GeTeTi (P4/nmm)
functional: MACE-MPA-0 (machine-learned potential)
cell volume per atom: 19.4 Å³ per atom

NiPt5Fe2 (I4/mmm), -1.2% biaxial strain in the (001) plane
functional: LDA
magnetic moment: 1.07 μB/atom

Al5AsP4 (I-4m2)
functional: PBEsol
remark: without LO-TO splitting
highest optical phonon frequency at Γ: 467 cm⁻¹

Ag2AlGaTe6Zn2 (P1)
functional: r2SCAN
cell volume per atom: 30.0 Å³ per atom

AgPt (P4/nmm)
functional: vdW-DF-cx
remark: without LO-TO splitting
highest optical phonon frequency at Γ: 189 cm⁻¹

Ta (Im-3m), +2.4% uniaxial strain along [111], other dimensions held
functional: AM05+SOC
mean density of states in a window of roughly ±0.2 eV centred on EF: 1.417 states/eV per atom
Fermi-surface average of vF: 5.679 10⁵ m/s
E(ε) − E(0): 8.752 meV atom⁻¹
applied uniaxial stress (σ > 0 for tension): 6.743 GPa

Br5Na2Tl3 (C2/m)
functional: HSE06
calculated bandgap: 3.33 eV

MoRu3Co2 (P-6m2)
functional: SevenNet-0 (machine-learned potential)
remark: without LO-TO splitting
highest optical phonon frequency at Γ: 319 cm⁻¹

AsNaO4Zn (I-4)
functional: PBEsol
frequency of the lowest Γ-point optical mode (negative values denote imaginary frequencies): 111.8 cm⁻¹
one-third of the trace of the high-frequency dielectric tensor: 2.953
mean long-wavelength refractive index: 1.718
Δn (ne − no): 0.027

Au2Ti (I4/mmm), +2.4% biaxial (100) strain at constant perpendicular cell length
functional: PBEsol
mean density of states in a window of roughly ±0.2 eV centred on EF: 0.621 states/eV per atom
Fermi-surface average of vF: 2.206 10⁵ m/s
spin polarization near the Fermi level: 35.71 %
maximum local spin moment: 0.301 Bohr magnetons
E(ε) − E(0): 20.51 meV atom⁻¹
average of the two in-plane principal stresses (tension taken as positive): 7.812 GPa

AlC4Hf2Zr (Pmmm)
functional: HSE06
calculated bandgap: 0.00 eV

AgAlGaNi (P4mm)
functional: SevenNet-l3i5 (machine-learned potential)
C11: 152.5 GPa
C12: 109.7 GPa
C13: 99.13 GPa
C33: 124.1 GPa
C44: -12.29 GPa

BrCl2Rb (P63/mmc)
functional: PBEsol+D4
one-third of the trace of the high-frequency dielectric tensor: 2.549
mean long-wavelength refractive index: 1.597
Δn (ne − no): 0.511

C2Mo2Nb (R-3m)
functional: PET-OMAD-S (machine-learned potential)
enthalpy of formation: -0.31 eV per atom

Mg2Y (I4/mmm)
functional: HSE06
enthalpy of formation: -0.08 eV per atom
experiment: Mg2Y (P63/mmc): formation enthalpy = -42.61 kJ/mol (calorimetry)

F6FeV (R-3)
functional: MACE-MPA-0 (machine-learned potential)
G_Hill: 24.41 GPa
Young's modulus (Voigt–Reuss–Hill average): 56.46 GPa
C11: 61.93 GPa
C12: -8.94 GPa
C13: 17.17 GPa
C33: 89.68 GPa

BiBr3Cl3HgK (P1)
functional: r2SCAN
enthalpy of formation: -1.21 eV per atom

Ni2Si2Sr (I4/mmm)
functional: PBEsol
electron-phonon resistivity at 300 K: 23.4 uOhm cm

cristobalite-like GeSe2 (I-42d)
functional: PET-MAD-S 1.6 (machine-learned potential)
cell volume per atom: 28.1 Å³ per atom

Ge3Si3Sn2 (Pm)
functional: PBEsol
estimated Vickers hardness (empirical correlation): 6.288 GPa
longitudinal sound speed in the polycrystalline material: 5.146 km/s
polycrystalline transverse sound velocity: 3.017 km/s
Debye temperature ΘD from the average sound velocity: 342.9 K

A15 Nb3Pt (Pm-3n)
functional: MS0
mean density of states in a window of roughly ±0.2 eV centred on EF: 1.243 states/eV per atom

Pt2CuGe (Cmmm)
functional: r2SCAN
remark: without LO-TO splitting
highest optical phonon frequency at Γ: 212 cm⁻¹

GaPPt5 (P4/mmm)
functional: HSEsol
frequency of the lowest Γ-point optical mode (negative values denote imaginary frequencies): 62.71 cm⁻¹

ScGaY2N4 (Cmmm)
functional: PBEsol
frequency of the lowest Γ-point optical mode (negative values denote imaginary frequencies): -130.1 cm⁻¹

Ga3In2N5 (R3m)
functional: r2SCAN50
calculated minimum direct energy gap: 4.014 eV
experiment: Ga3In2N5 (alloy, P63mc): band gap = 2.05 eV (film, optical transmission)

Mg3Zn4O7 (R3m)
functional: HSE06
calculated bandgap: 2.99 eV

BaLaSn2Zn2 (P-3m1)
functional: r2SCAN
enthalpy of formation: -0.69 eV per atom

CsHNaP (P3m1)
functional: PBEsol
ε(0): 10.5

Ta2Cr (P4/nmm)
functional: PET-OMat-S (machine-learned potential)
K0: 198 GPa

SrInClBr2 (P21/m)
functional: MACE-MPA-0 (machine-learned potential)
enthalpy of formation: -1.79 eV per atom

SeSn4Te5Zn2 (P3m1)
functional: PBEsol
cell volume per atom: 27.4 Å³ per atom

ScZn2Zr (P4/mmm)
functional: r2SCAN+SOC
mean density of states in a window of roughly ±0.2 eV centred on EF: 0.798 states/eV per atom
Fermi-surface average of vF: 2.716 10⁵ m/s